Compound  Space group  Case  measured  Functional  Result
Sr2ZrPbO6  Pmm2  -  -  DFT (PBEsol)  unit-cell edge length a 4.155 Å; b-axis length 8.324 Å; c-axis length 4.261 Å; ρ 6.420 g/cc; mean NN distance 2.170 Å
NiCoO2  R-3m  (0001) biaxial strain, ε = +2.25%  -  DFT (PBEsol)  unit-cell edge length a 2.843 Å; c-axis length 16.48 Å; ρ 6.462 g/cc; mean NN distance 1.820 Å; shortest Co–X distance (X in the first shell) 1.897 Å; longest Co–neighbour distance in the first coordination sphere 1.897 Å
VMo2GeSi5  Cm  -  -  DFT (r2SCAN)  unit-cell edge length a 11.99 Å; b-axis length 4.520 Å; c-axis length 4.538 Å; ρ 6.275 g/cc; mean NN distance 2.565 Å; β (conventional cell) 101.1 degrees
MoAs  I41md  +0.5% biaxial strain in the (001) plane  -  DFT (PBEsol)  unit-cell edge length a 3.343 Å; c-axis length 11.44 Å; ρ 8.880 g/cc; mean NN distance 2.542 Å; shortest Mo–X distance (X in the first shell) 2.542 Å; longest Mo–neighbour distance in the first coordination sphere 2.550 Å
KVF6  P42/mcm  -  -  PBE+U  unit-cell edge length a 5.196 Å; c-axis length 9.932 Å
Cs2CuF6  Fm-3m  -2% uniaxial strain parallel to [111]  unstrained Cs2CuF6 (Fm-3m): a = 8.873 Å (diffraction)  DFT (PBE)  unit-cell edge length a 9.101 Å; ρ 3.908 g/cc; mean NN distance 2.170 Å; shortest Cs–X distance (X in the first shell) 3.210 Å; longest Cs–neighbour distance in the first coordination sphere 3.269 Å; average transverse strain 0.673 %
AgS  C2/c  -2.4% biaxial strain in the (001) plane  -  DFT (PBEsol)  unit-cell edge length a 5.907 Å; b-axis length 4.127 Å; c-axis length 6.364 Å; ρ 6.240 g/cc; mean NN distance 2.411 Å; shortest S–X distance (X in the first shell) 2.411 Å
WMoSi4  C2/m  -1% biaxial strain in the (001) plane  -  DFT (PBEsol)  unit-cell edge length a 8.361 Å; b-axis length 3.163 Å; c-axis length 6.409 Å; ρ 8.285 g/cc; mean NN distance 2.573 Å; shortest W–X distance (X in the first shell) 2.587 Å